First-principles data

| compound | symmetry | functional | theoretical direct gap E<sub>g</sub>^dir [eV] | experimental value |
|---|---|---|---|---|
| Cs2MgI3Br | Immm | r²SCAN | 3.70 | - |
| Sr<sub>2</sub>LuNbO<sub>6</sub> | No. 225 | HSE | 4.55 | - |
| rhombohedral dichromium trisulfide | - | r²SCAN | 0.87 | band gap 0.98 eV (powder, UV-Vis absorption) |
| Rb<sub>2</sub>HgCl<sub>4</sub> | No. 139 | r²SCAN | 3.09 | - |